Simulation summary

Co4SiGe in #74 / MACE-MPA-0 (machine-learned potential) / cell volume per atom 11.8 Å³/atom
BaSrLaTaO6 in #8 / r2SCAN meta-GGA / cell volume per atom 15.7 Å³/atom
SrAu2Si2 in I4/mmm / r2SCAN meta-GGA / cell volume per atom 19.8 Å³/atom [experiment: volume = 19.36 Å³/atom (diffraction)]
Ti2TaVC4 in P2/m / PET-OMat-S (machine-learned potential) / cell volume per atom 10.2 Å³/atom
Mg3Sb2O8 in #166 / DFT (PBEsol) / cell volume per atom 12.0 Å³/atom
Nb5Mo3 in #123, (100) in-plane biaxial strain of +1% / DFT (PBEsol) / cell volume per atom 16.8 Å³/atom
barium hafnium sulfide in #167 / r2SCAN meta-GGA / cell volume per atom 24.7 Å³/atom
YZnSbO in #129 / MACE-MPA-0 (machine-learned potential) / cell volume per atom 20.2 Å³/atom
HfZrC in #156 / PET-OMAD-S (machine-learned potential) / cell volume per atom 16.5 Å³/atom
TaAl in #71 / r2SCAN meta-GGA / cell volume per atom 17.3 Å³/atom
spinel Fe2PbO4 / DFT (PBEsol) (remark: not the ground state) / cell volume per atom 12.6 Å³/atom
Ga3Al2N3Sb2 in #160 / PET-OMAD-S (machine-learned potential) / cell volume per atom 16.3 Å³/atom
Cu2CdSnS2Se2 in #5, (001) in-plane biaxial strain of +0.75% / DFT (PBEsol) / cell volume per atom 22.4 Å³/atom
V2MoFe in #225 / r2SCAN meta-GGA / cell volume per atom 12.9 Å³/atom
La2Sb in #129 / HISS / cell volume per atom 33.5 Å³/atom [experiment: La2Sb (I4/mmm): volume = 32.32 Å³/atom (diffraction)]
TiV4W in #216, (001) in-plane biaxial strain of -1% / HSE06 hybrid DFT / cell volume per atom 14.0 Å³/atom
BaCa3Zn2 in P4mm / DFT (PBEsol) / cell volume per atom 31.3 Å³/atom
TiAuIn in F-43m, +1% biaxial strain in the (001) plane / DFT (PBEsol) / cell volume per atom 20.5 Å³/atom
Hg3Se2Te in #156 / sX-LDA / cell volume per atom 30.5 Å³/atom
Mg4Rh3Ni in #166 / HSEsol / cell volume per atom 14.1 Å³/atom
Pb2Si3C4Ge in #119 / MACE-MPA-0 (machine-learned potential) (remark: doubtful: it relaxed to a cell whose proportions differ from the given one's by over 8%) / cell volume per atom 15.7 Å³/atom
SnPbAuI7 in #1 / DFT (PBEsol) / cell volume per atom 37.3 Å³/atom
AuAg in P4/nmm / r2SCAN meta-GGA / cell volume per atom 17.4 Å³/atom
In4AlGaAs4Sb2 in #1 / r2SCAN meta-GGA / cell volume per atom 28.5 Å³/atom
Zr4FeNi in #97 / HISS / cell volume per atom 18.7 Å³/atom
MgCd2HgSSe3 in #6 / MACE-MPA-0 (machine-learned potential) / cell volume per atom 28.7 Å³/atom
Hf3TiIr4 in #44 / r2SCAN meta-GGA / cell volume per atom 16.8 Å³/atom
In5Ga2As7 in I-4m2 / r2SCAN meta-GGA / cell volume per atom 26.8 Å³/atom
AuZn5 in P-62m, at 7.5 GPa / DFT (PBEsol) / cell volume per atom 13.5 Å³/atom
NiAu8 in #139 / PET-OMat-S (machine-learned potential) / cell volume per atom 17.2 Å³/atom
YSc2In2N5 in #8 / MACE-MPA-0 (machine-learned potential) / cell volume per atom 12.8 Å³/atom
LaAg3Si2 in Cmmm / HSE06 hybrid DFT / cell volume per atom 19.5 Å³/atom